Calculated properties

Ti2CuAl in Pmmm by RPBE (remark: doubtful: it includes the strain energy of another functional's geometry) -> E_form -0.19 eV per atom
hexagonal AgCo in P-6m2, no. 187 by RPBE -> E_form 0.46 eV per atom
CsCl-type FeCo by PBEsol -> E_form -0.03 eV per atom
rhombohedral ZnPbSeTe in R3m, no. 160 by PBE -> E_form -0.36 eV per atom
α-tin(II) oxide by vdW-DF-cx -> E_form -1.40 eV per atom; vs observed: formation enthalpy -68.4 kcal/mol (single crystal, 298 K)
SnSSe in P3m1, P3m1 order with 10% unlike pairs by r2SCAN+D3(BJ) -> E_form -0.50 eV per atom
trigonal Al2CaSi2 in P-3m1, no. 164 by PBEsol -> E_form -0.31 eV per atom
trigonal WSiGe in P3212, no. 153 by LDA (remark: doubtful: it includes the strain energy of another functional's geometry) -> E_form -0.12 eV per atom
rhombohedral ScAlO3 (scandium orthoaluminate) in R-3, no. 148, R3 order with 64% unlike pairs by PBE -> E_form -3.22 eV per atom
monoclinic GaSc2BiN4 in C2/m, no. 12 by PBE (remark: doubtful: it includes the strain energy of another functional's geometry) -> E_form -0.58 eV per atom
orthorhombic VCuLa4O8 in Cmmm, no. 65 by PBE+U -> E_form -3.13 eV per atom
tetragonal yttrium oxide fluoride by r2SCAN -> E_form -4.25 eV per atom; vs observed: YOF (R-3m): formation enthalpy -1235 kJ/mol, or -4.266 eV/atom (powder, 298 K, oxide melt drop solution calorimetry)